Simulation summary

r2SCAN+D3(BJ) gives C14H14N4O4 (P-1) (-1.5% biaxial strain in the (001) plane) a lattice constant a of 4.566 Å, a lattice constant b of 8.466 Å, a lattice constant c of 9.046 Å, a density of 1.540 g/cm³, a mean distance to the nearest neighbour of 1.135 Å and a shortest distance from N to its first shell of neighbours of 1.254 Å.
r2SCAN gives Zr4NO (I41md) (-2% uniaxial strain along [001]) a lattice constant a of 7.684 Å, a lattice constant c of 6.460 Å, a density of 6.877 g/cm³, a mean distance to the nearest neighbour of 2.247 Å, a shortest distance from N to its first shell of neighbours of 2.245 Å and a longest distance from N to its first shell of neighbours of 2.260 Å.
HSE12 gives monoclinic C6H10S6 (C2) (under an applied pressure of 6 GPa) a calculated smallest direct gap of 3.027 eV.
PET-MAD-S 1.6 (machine-learned potential) gives rhombohedral CsAuF6 (R-3) an energy of formation of -1.73 eV/atom.
r2SCAN gives rhombohedral Pd2NiSn4 (R-3m) (uniaxial strain ∥ [1-100]: +4.5%, transverse dimensions constant) a density of states within about 0.2 eV of the Fermi level of 0.376 states/eV per atom, an energy relative to the unstrained cell of 17.38 meV/atom and a uniaxial stress, positive in tension of 5.825 GPa.
PBEsol gives orthorhombic MnFeCo2Ni4 (Pmm2) a volume of 10.7 Å³/atom.
PBEsol+DMFT gives Hf4Cr2IrRh (P4/mmm) a largest lasting moment of a d shell in the paramagnet of 0.757 μB, a largest instantaneous moment of a d shell of 2.085 μB and a mass enhancement of the quasiparticles of 1.505.
HSE06 predicts that monoclinic Co2Pt2Cu3 (C2/m) (+1.5% equibiaxial strain in (001)) has a density of states within about 0.2 eV of the Fermi level of 0.296 states/eV per atom, a spin polarisation near the Fermi level of -24.37 % and a largest spin moment on one atom of 2.356 μB.
vdW-DF2 gives orthorhombic Y3Li4Ge4 (Immm) (remark: doubtful: it includes the strain energy of another functional's geometry) an energy of formation of -0.63 eV/atom.
WC gives tetragonal Sc4Si2N (I4/mmm) (at the lattice parameters of Sc4Ge2N) a density of states within about 0.2 eV of the Fermi level of 0.873 states/eV per atom.
PET-OMat-S (machine-learned potential) gives CrRuPd6 (P4/mmm) a volume of 14.8 Å³/atom.
PBEsol gives tetragonal Mo (I4/mmm) (remark: doubtful: the cell is unstable against strain in DFT) an elastic constant C11 of 402.6 GPa, an elastic constant C12 of 223.4 GPa, an elastic constant C13 of 188.3 GPa, an elastic constant C33 of 352.9 GPa and an elastic constant C44 of 38.50 GPa.
Measurements on C12H11Cl3CoN6 (P-1) at ambient pressure find a volume of 11.87 Å³/atom (100 K, diffraction). rVV10 predicts that triclinic C12H11Cl3CoN6 (P-1) (under an applied pressure of 1 GPa) has a volume of 11.0 Å³/atom.
When unstrained NbAs (I41md) is measured, the band gap is 0 eV (a metal, no gap). HSE06 gives tetragonal NbAs (I4_1md) (uniaxial strain ∥ [110]: -2.25%, transverse dimensions constant) a calculated band gap of 0.00 eV.
r2SCAN predicts that tetragonal AuBGeS4 (I-4) has an elastic Debye temperature of 198.3 K.
HSE06+D3(BJ) gives triclinic C18H4Cl4As4S4 (P-1) a volume of 15.6 Å³/atom.